First-principles data

[r2SCAN] LaCrO3 (R-3c) (remark: not the ground state): E_form = -3.20 eV/atom [experimental value: LaCrO3 (Pnma): formation enthalpy = -1536 kJ/mol, or -3.184 eV/atom (298.15 K, from solid-state cell emf measured at 875-1175 K)]
[SG4] K2HgTe2 (C2/m) (remark: doubtful: it includes the strain energy of another functional's geometry): E_form = -0.63 eV/atom